DFT results

At the HSE12s level, ZrRhPt in P63/mmc (remark: without LO-TO splitting) shows a highest zone-center phonon of 190 cm⁻¹.
At the r2SCAN level, rhombohedral ordered Cd<sub>0.8</sub>Hg<sub>0.2</sub>Te in R3m (remark: without LO-TO splitting) shows a highest zone-center phonon of 157 cm⁻¹.
According to r2SCAN, orthorhombic ordered In<sub>0.75</sub>Ga<sub>0.25</sub>P in Amm2 (remark: without LO-TO splitting) has a highest zone-center phonon of 346 cm⁻¹.
At the PBEsol level, HgZnSe2 in P3m1 (remark: without LO-TO splitting) shows a highest zone-center phonon of 220 cm⁻¹.
At the PBEsol level, tetragonal KLiSe in P4/nmm (at 3 GPa) (remark: without LO-TO splitting) shows a highest zone-center phonon of 405 cm⁻¹.
At the r2SCAN level, L10 AuCu in P4/mmm (remark: without LO-TO splitting) shows a highest zone-center phonon of 193 cm⁻¹.
According to PBEsol, trigonal Cs<sub>2</sub>AgRhCl<sub>6</sub> in P-3m1 (+1% biaxial strain in the (10-10) plane) (remark: without LO-TO splitting) has a highest zone-center phonon of 314 cm⁻¹.
At the PBEsol level, tetragonal Au<sub>4</sub>Ag<sub>2</sub>ZnCd in I4/mmm (+2% uniaxial strain along [110]) (remark: without LO-TO splitting) shows a highest zone-center phonon of 165 cm⁻¹.
According to PET-OMat-S (machine-learned potential), MgNi2Zn3 in P6/mmm (on the lattice of MgPd2Zn3) (remark: without LO-TO splitting) has a highest zone-center phonon of 256 cm⁻¹.
According to PBEsol, Ca3SeC3 in P-6m2 (-2.25% uniaxial strain along [0001], other dimensions held) (remark: without LO-TO splitting) has a highest zone-center phonon of 1739 cm⁻¹.
According to PBEsol, ilmenite-type LiNbO<sub>3</sub> in R-3 (-0.5% biaxial strain in the (0001) plane) (remark: without LO-TO splitting) has a highest zone-center phonon of 778 cm⁻¹. When unstrained LiNbO3 (R-3) is measured, the highest zone-centre phonon is 738 cm⁻¹ (powder, Raman scattering).
According to PBEsol, monoclinic SrSiNb<sub>2</sub>O<sub>8</sub> in C2/m (remark: without LO-TO splitting) has a highest zone-center phonon of 934 cm⁻¹.